When a Co-on-Zr substitution (CoZr) in cubic barium zirconium oxide (substituted fraction x = 1/8) is calculated with r2SCAN0 (remark: doubtful), the calculated largest spacing between adjacent energy levels near the Fermi level is 2.796 eV, the calculated occupied-unoccupied gap is 2.796 eV, the total magnetic moment per cell is 5 Bohr magnetons and the largest local magnetic moment (spin contribution) is 3.523 Bohr magnetons. As measured, undoped BaZrO3 (Pm-3m) has a band gap of 4.93 eV (powder, diffuse reflectance).

When Ta substituting for Hf (site 1 of 3) in Hf3SnO8 (P2) (1 in 6) is calculated with MVS, the calculated largest spacing between adjacent energy levels near the Fermi level is 4.089 eV and the calculated occupied-unoccupied gap is 0.000 eV.

We ran DFT-HSE06 on Rb2InBiBr6 (#146) and found that its calculated largest spacing between adjacent energy levels near the Fermi level is 1.996 eV and its calculated occupied-unoccupied gap is 1.996 eV.

We ran GW (G0W0 from r2SCAN) on Br substituting for Cl in Ba4As2ClI (P2/m) (1 in 4) and found that its calculated largest spacing between adjacent energy levels near the Fermi level is 1.948 eV and its calculated occupied-unoccupied gap is 1.948 eV.

When a neutral O interstitial in NaTi2Cl6 (P-31m) (27-atom cell) is calculated with evGW@r2SCAN, the calculated largest spacing between adjacent energy levels near the Fermi level is 2.477 eV and the calculated occupied-unoccupied gap is 2.404 eV.

We ran DFT-r2SCAN on a neutral Sb-on-Al antisite defect (SbAl) (site 2 of 2) in GaAl3Sb4 (#25) (32-atom host supercell) and found that its calculated largest spacing between adjacent energy levels near the Fermi level is 0.212 eV and its calculated occupied-unoccupied gap is 0.211 eV.

We ran GAM on a Ba-on-Ti substitution (BaTi) in titanium(IV) oxide-II (#60) (substituted fraction x = 1/16) and found that its calculated largest spacing between adjacent energy levels near the Fermi level is 1.943 eV and its calculated occupied-unoccupied gap is 1.943 eV. In the lab, TiO2 (Pbcn) shows a band gap of 3.18 eV (powder, nanostructure, valence-loss EELS and UV-VIS diffuse reflectance).

We ran DD-RSH-CAM on a neutral Mn vacancy (VMn) (site 2 of 2) in MgMn2P2O8F2 (#2) (30-atom host supercell) (remark: doubtful) and found that its calculated largest spacing between adjacent energy levels near the Fermi level is 2.241 eV.

We ran DD-r2SCANH on rhombohedral dibismuth tritelluride and found that its calculated largest spacing between adjacent energy levels near the Fermi level is 0.898 eV and its calculated occupied-unoccupied gap is 0.898 eV. In experiments on it, the band gap is 0.13 eV (rhombohedral tetradymite, earlier experiments).

We ran DFT (LDA) on a neutral N vacancy (VN) (site 2 of 8) in In3GaAl4N8 (#8) (32-atom host supercell) and found that its calculated largest spacing between adjacent energy levels near the Fermi level is 0.994 eV and its calculated occupied-unoccupied gap is 0.000 eV.

When the neutral Re self-interstitial (Re_i) in Rb2ReBr6 (#225) (36-atom host supercell) is calculated with r2SCAN+rVV10 (remark: not the ground state), the calculated largest spacing between adjacent energy levels near the Fermi level is 1.342 eV and the calculated occupied-unoccupied gap is 0.102 eV.

We ran GW (G0W0 from r2SCAN) on a P-on-O substitution (PO) (site 2 of 4) in BaTeO4 (barium tellurate) (#14) (substituted fraction x = 1/32) and found that its calculated largest spacing between adjacent energy levels near the Fermi level is 2.826 eV and its calculated occupied-unoccupied gap is 2.826 eV.